Simulation summary

Within WC, the (110) surface of TiVC (I-42d) (7.3 Å film) (remark: doubtful: the cells may be in different spin or electronic states, so their differences needn't come from the stated change) is found to have an electronic DOS in a window of about ±0.2 eV centered on the Fermi energy of 0.798 states/eV per atom.
RbNaCuP (P21/m) was studied in r2SCAN, where its lattice parameter a equals 6.224 Å, its unit-cell parameter b equals 5.264 Å and its unit-cell parameter c equals 6.449 Å.
Within SevenNet-l3i5 (machine-learned potential), Cs2TlMnCl6 (Fm-3m) is found to have an isotropic shear modulus μ (Hill approximation) of 7.92 GPa, a Young's modulus (Voigt–Reuss–Hill average) of 21.17 GPa, an elastic tensor component C11 of 41.99 GPa, an elastic tensor component C12 of 11.33 GPa, an elastic tensor component C44 of 4.92 GPa and a polycrystalline Poisson's ratio ν (Hill average) of 0.336.
Within BEEF-vdW, a (010) slab of LiPoO2Br (P21/m) (6.1 Å film) is found to have an ionisation energy of 6.33 eV.
Within HSE06, Sb incorporated on the As sublattice (Sb(As)) in tilasite (CaMgAsO4F) (1 in 4) is found to have a ΔE_sub of 1.42 eV.
A neutral Ag-on-Ca antisite defect (Ag(Ca)) in CaAgF3 (R3c) (30-atom cell, from the pure elements) was studied in PET-OMat-S (machine-learned potential), where its defect formation enthalpy ΔH_f equals 8.23 eV.
Within r²SCAN+SOC, a (10-10) slab of Sc3Rh2In3 (P-62m) (19.2 Å film) (remark: doubtful) is found to have an electronic DOS in a window of about ±0.2 eV centered on the Fermi energy of 0.559 states/eV per atom.
Within r2SCAN, VNi5P (P4/mmm) is found to have a lattice parameter a of 3.560 Å, a unit-cell parameter c of 6.259 Å, a ρ_calc of 7.860 g/cm^3, a mean nearest-neighbour (NN) spacing of 2.307 Å and an average distance between P and its 8 nearest neighbours of 2.222 Å.
Within SCAN, a (10-10) slab of KCrS2 (P-3m1) (12.4 Å film) is found to have an ionisation energy of 4.31 eV.
Within PBE0@PBE, a sheet of Ge2SSe (Pmc21) (2 layers) is found to have a computed bandgap energy of 2.14 eV. Measurements on bulk Ge2SSe (alloy, Pnma) find a band gap of 1.28 eV (optical absorption).
Within HSE06, a neutral vacant Ca site (Va(Ca)) in NaCaCrH6 (F-43m) (36-atom cell) is found to have a computed gap between the highest occupied and lowest unoccupied levels of 0.000 eV, a net magnetic moment of the simulation cell (spin only) of 10 μB and a max. atomic spin moment m_s of 2.613 μB.
Nb2In (I4/mmm) was studied in r²SCAN+rVV10, where its electronic DOS in a window of about ±0.4 eV centered on the Fermi energy equals 0.809 states/eV per atom.